SOGGA11 gives Cd1 Hg8 Mg1 Se8 Te2 [C2, #5] a computed band-gap energy of 0.34 eV.
r²SCAN predicts that a thin (101̄0)-oriented layer of As1 Pd1 Rh1 (≈11-Å-thick layer with the outermost Pd substituted by Pt, indices in the ordered crystal's lattice basis) has a near-Fermi-level density of states (DOS, window half-width ≈ 0.2 eV) of 0.366 states/eV per atom.
r²SCAN+D3(BJ) predicts that Bi1 Ge1 Te3 [P3̄1m, #162] has a hole eff. mass (directional harmonic avg.) of 0.391 m_0.
vdW-DF predicts that Ni1 Sb1 Sn1 [Pmn2₁, #31] has a near-Fermi-level density of states (DOS, window half-width ≈ 0.4 eV) of 0.383 states/eV per atom.
r²SCAN predicts that Cr4 Mg1 Mn1 Se8 [I4̄m2, #119] has a maximum spin magnetic moment on a single atom of 4.378 μ_B.
HSE03 gives the (100) Te1 Ti5 surface [Cmmm, #65] (4.0-Å-thick slab) a computed band-gap energy of 0.00 eV.
PBEsol predicts that As8 Cd1 Si4 Zn3 [C2, #5] has a cell volume per atom of 22.0 Å³ per atom.
When TaCo2Al (Fm-3m) is measured, the ordered moment is 0.75 μB (for Co). HSE06 predicts that TaCo2Al [Fm-3m] has a near-Fermi-level density of states (DOS, window half-width ≈ 0.4 eV) of 0.186 states/eV per atom, a spin polarization around the Fermi energy of 54.24 % and a maximum spin magnetic moment on a single atom of 1.374 μ_B.
r²SCAN+D3(BJ) predicts that a sheet of TiBr2 [C2/m] (3 layers) has a mean distance to the closest neighbouring atom of 2.589 angstrom, a thickness t measured between outermost atomic centres of 17.19 angstrom and a mean interlayer spacing ⟨d⟩ of 6.706 angstrom.
r²SCAN+D3(BJ) gives a nanosheet of I2 S1 Sb2 Se1 [Pm, #6] (number of layers: 3) an electron effective mass of 0.31 m_0.
r²SCAN gives the (001) surface of Li4IrO5 [I4/m] (7.8 Å film) a mean distance to the closest neighbouring atom of 1.927 angstrom, a film thickness measured between the outermost atomic centers of 6.106 angstrom and a minimum atomic pair distance r_min of 1.835 angstrom.
GAM gives H4 Ni1 Rb2 [I4/mmm, #139] an electron effective mass of 0.69 m_0.
r²SCAN+D3(BJ) gives neutral antisite Te on the Cu sublattice in Br6 Cu2 Te1 [R3̄, #148] (36-atom supercell, referenced to the pure elements) an E_f of 2.29 eV.
HSE06 gives Ba1 Cd2 Cs2 S4 [C2/m, #12] a computed band-gap energy of 2.74 eV.
MS-B86bl gives the (101̄0) Al1 Ni4 Zn1 Zr2 surface [P3̄m1, #164] (7.0-Å-thick slab) a near-Fermi-level density of states (DOS, window half-width ≈ 0.2 eV) of 0.634 states/eV per atom.
HISS predicts that a nanosheet of In8 S3 Se3 Te2 [Cm, #8] (1 ML) (remark: doubtful) has an E_vac − E_VBM of 6.22 eV.
HSE06 predicts that the (101) Al2 Fe1 Rh3 surface [P4/mmm, #123] (5.6-Å-thick slab) (remark: doubtful: it includes the strain energy of another functional's geometry) has a surface formation energy of 2.50 J m⁻².
PET-OMat-S (machine-learned potential) gives Mg1 Se1 Te7 Zn7 [Pmm2, #25] a cell volume per atom of 29.3 Å³ per atom.
r²SCAN+rVV10 gives a nanosheet of Mo2 Se3 Te3 W1 [Cm, #8] (number of layers: 2) a hole eff. mass (directional harmonic avg.) of 0.583 m_0.
r²SCAN predicts that Br2 Cl4 Cs2 Te1 [I4/mmm, #139] has a computed minimum vertical band gap of 2.800 eV.
revTPSS predicts that the (001) surface of GeSiO4 [P-421m] (16.8 Å film) has an electron affinity of 5.01 eV.
HISS predicts that the (100) orthorhombic perovskite YGaO₃ surface (11.1-Å-thick slab) has an E_vac − E_VBM of 7.86 eV.
LDA gives SnGeSi5C [I-4] an electron effective mass of 0.25 m_0.
LDA gives Te on the I site in Br1 I1 Nb1 Se2 [P1̄, #2] (substitution level 1/6) a computed largest eigenvalue gap in the neighborhood of the Fermi level of 0.545 eV and a computed highest occupied to lowest unoccupied eigenvalue gap of 0.031 eV.
SCAN+rVV10 predicts that a nanosheet of Hf1 Pt2 S3 Se3 [Cm, #8] (number of layers: 3) (remark: doubtful) has an E_vac − E_VBM of 5.75 eV.
r²SCAN gives the (001) Co1 Mo5 Ta6 surface [Immm, #71] (13.5-Å-thick slab) a vacuum work function of 4.71 eV.
r²SCAN predicts that the (100) Hf1 Si1 W1 surface [Pnma, #62] (13.8-Å-thick slab) has a near-Fermi-level density of states (DOS, window half-width ≈ 0.2 eV) of 0.481 states/eV per atom.
PBEsol gives the (112̄0) Co3 Ir2 Rh1 surface [P3m1, #156] (7.9-Å-thick slab) a near-Fermi-level density of states (DOS, window half-width ≈ 0.2 eV) of 1.301 states/eV per atom, a spin polarization around the Fermi energy of -24.04 % and a maximum spin magnetic moment on a single atom of 1.906 μ_B.
r²SCAN+rVV10 predicts that the (010) Ni1 Rh4 Zn1 surface [C2/m, #12] (3.9-Å-thick slab) has a vacuum work function of 4.33 eV.
HSE06 gives the (001) In2 S2 Se1 surface [C2/c, #15] (14.9-Å-thick slab) an E_vac − E_VBM of 6.96 eV.
HSE06 gives a thin (001)-oriented layer of Co3 Ni2 Pt1 (roughly 10 Å in thickness, outermost Co sites occupied by Ru) (remark: doubtful: the run may have ended in a false, metastable or unconverged electronic or spin state) a magnetization M of 1.41 Bohr magnetons per atom.
HSE06 predicts that the (001) Au1 Sn1 surface [Pnma, #62] (5.6-Å-thick slab) has a near-Fermi-level density of states (DOS, window half-width ≈ 0.4 eV) of 0.436 states/eV per atom.